First-principles data

Crystal & Space group & observed & Functional & Result \\
\hline
rhodium oxyhydroxide & Pmn2$_1$, no. 31 & - & r2SCAN & theoretical least direct gap 1.69 eV \\
NbCsI$_4$Cl$_2$ & Cm, no. 8 & - & HSEsol & theoretical least direct gap 1.58 eV; density 4.20 g/cm³; energy above competing phases 39 meV/atom \\
Sn$_2$Hf$_3$K$_4$S$_{10}$ & P-1, no. 2 & - & HSE06 & theoretical least direct gap 1.74 eV \\
CsCa2Cl5 & I4/mcm & - & HSE06 & theoretical least direct gap 6.46 eV \\
Fe$_2$BiKO$_5$ & Cmc2$_1$, no. 36 & Fe2BiKO5 (orthorhombic, brownmillerite family, Pna21): band gap = 1.59 eV (direct) & HSE06+D3 & theoretical least direct gap 4.21 eV; density 5.61 g/cm³ \\
lithium orthoantimonate & P-1, no. 2 & - & HSE06 & theoretical least direct gap 3.73 eV \\
Mo$_2$FeMgO$_8$ & P1, no. 1 & - & r2SCAN+U & theoretical least direct gap 1.17 eV \\
V$_3$Ba$_2$Cs$_2$F$_{12}$ & P-3, no. 147 & - & r2SCAN+U & theoretical least direct gap 3.43 eV \\
mercury indium sulfide & P-42c, no. 112 & HgIn2S4 (Fd-3m): smallest direct gap = 1.75 eV (optical reflection) & HSE06 & theoretical least direct gap 2.08 eV \\
MnI$_2$Cl$_4$ & I-4, no. 82 & - & r2SCAN+U & theoretical least direct gap 2.44 eV \\
GeSiO4 & I-4 & - & HSE06 & theoretical least direct gap 6.81 eV; density 2.89 g/cm³; energy above competing phases 15 meV/atom \\
Cs3AgF4 & Pm-3m & - & HSE06 & theoretical least direct gap 4.06 eV \\
AlScLa$_2$O$_6$ & R-3, no. 148 & - & HSE06 & theoretical least direct gap 6.14 eV; density 6.17 g/cm³; energy above competing phases 23 meV/atom \\
AuLi$_3$Na$_2$S$_3$ & C2/m, no. 12 & - & r2SCAN & theoretical least direct gap 3.08 eV \\
Sb$_2$N$_2$H$_5$Cl$_{11}$ & P1, no. 1 & - & r2SCAN+D3 & theoretical least direct gap 2.66 eV \\
CsBF4 & P63mc & CsBF4 (barite type, Pnma): density = 3.305 g/cm³ & HSE06 & theoretical least direct gap 9.29 eV; density 3.06 g/cm³; energy above competing phases 18 meV/atom \\
Ta2SeI6 & P-1 & - & HSE06 & theoretical least direct gap 1.28 eV \\
AlInF$_6$ & P2$_1$/c, no. 14 & - & HSE06 & theoretical least direct gap 7.77 eV \\
CdCrF4 & I4/mcm & - & r2SCAN+U & theoretical least direct gap 1.43 eV \\
RhAsSe & Pca2$_1$, no. 29 & - & HSE06 & theoretical least direct gap 2.01 eV \\
NiF3 & R-3 & - & r2SCAN+U & theoretical least direct gap 1.60 eV \\
LuTlRb$_2$F$_6$ & Pc, no. 7 & - & HSE06 & theoretical least direct gap 6.63 eV; density 5.24 g/cm³; energy above competing phases 2 meV/atom \\
Si$_4$BiAs$_5$ & P-3m1, no. 164 & - & HSE06 & theoretical least direct gap 0.91 eV \\
Pa$_2$InBa$_2$CsO$_9$ & Amm2, no. 38 & - & HSE06 & theoretical least direct gap 4.84 eV \\